DFT results

With an estimate of Ce³⁺'s light (PBEsol ΔSCF and a learned potential's force constants), we obtain for Ba6Ca6Mg(CO3)13 (R3) an estimated Stokes shift for trivalent cerium of 0.28 eV and an estimated FWHM of each of the two Ce³⁺ emission bands at 300 K of 217 meV.
Calculations on Cs2NaYBr6 (I4/m) with an estimate of Ce³⁺'s light (r2SCAN+U ΔSCF and a learned potential's force constants) yield an estimated Stokes shift for trivalent cerium of 0.09 eV and an estimated FWHM of each of the two Ce³⁺ emission bands at 300 K of 118 meV.
With an estimate of Ce³⁺'s light (PBEsol ΔSCF and a learned potential's force constants), we obtain for Gd2O3 (Ia-3) (site: Gd1) an estimated Stokes shift for trivalent cerium of 0.36 eV and an estimated FWHM of each of the two Ce³⁺ emission bands at 300 K of 255 meV.
Calculations on CaSiN2 (I-42d) with an estimate of Ce³⁺'s light (r2SCAN+U ΔSCF and a learned potential's force constants) yield an estimated Stokes shift for trivalent cerium of 0.19 eV and an estimated FWHM of each of the two Ce³⁺ emission bands at 300 K of 174 meV.
With an estimate of Ce³⁺'s light (r2SCAN+U ΔSCF and a learned potential's force constants), we obtain for Ba2Ca3Si2N6 (C2/c) an estimated Stokes shift for trivalent cerium of 0.62 eV and an estimated FWHM of each of the two Ce³⁺ emission bands at 300 K of 327 meV.
Calculations on tetragonal BaO2 (I4/mmm) with an estimate of Ce³⁺'s light (r2SCAN+U ΔSCF and a learned potential's force constants) yield an estimated Stokes shift for trivalent cerium of 0.26 eV and an estimated FWHM of each of the two Ce³⁺ emission bands at 300 K of 211 meV.
With an estimate of Ce³⁺'s light (r2SCAN+U ΔSCF and a learned potential's force constants), we obtain for KBa2O(AsO4) (I4/mcm) (remark: in a strongly distorted host) an estimated Stokes shift for trivalent cerium of 1.08 eV and an estimated FWHM of each of the two Ce³⁺ emission bands at 300 K of 412 meV.
With an estimate of Ce³⁺'s light (r2SCAN+U ΔSCF and a learned potential's force constants), we obtain for GdSiBO5 (P21/c) an estimated Stokes shift for trivalent cerium of 0.17 eV and an estimated FWHM of each of the two Ce³⁺ emission bands at 300 K of 174 meV.
With an estimate of Ce³⁺'s light (r2SCAN+U ΔSCF and a learned potential's force constants), we obtain for LuHO (F-43m) an estimated Stokes shift for trivalent cerium of 0.25 eV and an estimated FWHM of each of the two Ce³⁺ emission bands at 300 K of 271 meV.
With an estimate of Ce³⁺'s light (r2SCAN+U ΔSCF and a learned potential's force constants), we obtain for La2B8O15 (P2/c) an estimated Stokes shift for trivalent cerium of 0.66 eV and an estimated FWHM of each of the two Ce³⁺ emission bands at 300 K of 325 meV.
With an estimate of Ce³⁺'s light (r2SCAN+U ΔSCF and a learned potential's force constants), we obtain for Y(NH2)3 (R-3) an estimated Stokes shift for trivalent cerium of 0.44 eV and an estimated FWHM of each of the two Ce³⁺ emission bands at 300 K of 276 meV.
With an estimate of Ce³⁺'s light (r2SCAN+U ΔSCF and a learned potential's force constants), we obtain for NaBa4Y3H6O6 (P2_1/c) an estimated Stokes shift for trivalent cerium of 0.48 eV and an estimated FWHM of each of the two Ce³⁺ emission bands at 300 K of 358 meV.
With an estimate of Ce³⁺'s light (r2SCAN+U ΔSCF and a learned potential's force constants), we obtain for YCu3I6 (P-31c) an estimated Stokes shift for trivalent cerium of 0.06 eV and an estimated FWHM of each of the two Ce³⁺ emission bands at 300 K of 90 meV.
Calculations on CaMgS2 (R-3m) with an estimate of Ce³⁺'s light (r2SCAN+U ΔSCF and a learned potential's force constants) yield an estimated Stokes shift for trivalent cerium of 0.16 eV and an estimated FWHM of each of the two Ce³⁺ emission bands at 300 K of 157 meV.
With an estimate of Ce³⁺'s light (PBEsol ΔSCF and a learned potential's force constants), we obtain for Ba3CaBe4(CN2)2N4 (P4/nbm) (site: Ba1) an estimated Stokes shift for trivalent cerium of 0.52 eV and an estimated FWHM of each of the two Ce³⁺ emission bands at 300 K of 295 meV.
With an estimate of Ce³⁺'s light (r2SCAN+U ΔSCF and a learned potential's force constants), we obtain for CaLu2O4 (Pnma) (site: Lu) an estimated Stokes shift for trivalent cerium of 0.32 eV and an estimated FWHM of each of the two Ce³⁺ emission bands at 300 K of 241 meV.
With an estimate of Ce³⁺'s light (r2SCAN+U ΔSCF and a learned potential's force constants), we obtain for SrAlSiN3 (Cc) an estimated Stokes shift for trivalent cerium of 0.52 eV and an estimated FWHM of each of the two Ce³⁺ emission bands at 300 K of 285 meV.
With an estimate of Ce³⁺'s light (PBEsol ΔSCF and a learned potential's force constants), we obtain for Gd3O(CO3)3(OH) (R3) an estimated Stokes shift for trivalent cerium of 0.67 eV and an estimated FWHM of each of the two Ce³⁺ emission bands at 300 K of 333 meV.
With an estimate of Ce³⁺'s light (PBEsol ΔSCF and a learned potential's force constants), we obtain for Cs2SrCaI6 (P2_1/c) an estimated Stokes shift for trivalent cerium of 0.18 eV and an estimated FWHM of each of the two Ce³⁺ emission bands at 300 K of 161 meV.
Calculations on NaGdSi2N4 (I-4) with an estimate of Ce³⁺'s light (r2SCAN+U ΔSCF and a learned potential's force constants) yield an estimated Stokes shift for trivalent cerium of 0.13 eV and an estimated FWHM of each of the two Ce³⁺ emission bands at 300 K of 148 meV.
Calculations on RbBa2Sr2Ca2H5S4 (Ccce) (site: Sr) with an estimate of Ce³⁺'s light (r2SCAN+U ΔSCF and a learned potential's force constants) yield an estimated Stokes shift for trivalent cerium of 0.22 eV and an estimated FWHM of each of the two Ce³⁺ emission bands at 300 K of 184 meV.
With an estimate of Ce³⁺'s light (PBEsol ΔSCF and a learned potential's force constants), we obtain for LaSI (Pbca) an estimated Stokes shift for trivalent cerium of 0.21 eV and an estimated FWHM of each of the two Ce³⁺ emission bands at 300 K of 177 meV.
With an estimate of Ce³⁺'s light (r2SCAN+U ΔSCF and a learned potential's force constants), we obtain for Lu2OF4 (Pmc2_1) an estimated Stokes shift for trivalent cerium of 0.22 eV and an estimated FWHM of each of the two Ce³⁺ emission bands at 300 K of 191 meV.
With an estimate of Ce³⁺'s light (r2SCAN+U ΔSCF and a learned potential's force constants), we obtain for NaLiCaI4 (Pnma) an estimated Stokes shift for trivalent cerium of 0.11 eV and an estimated FWHM of each of the two Ce³⁺ emission bands at 300 K of 126 meV.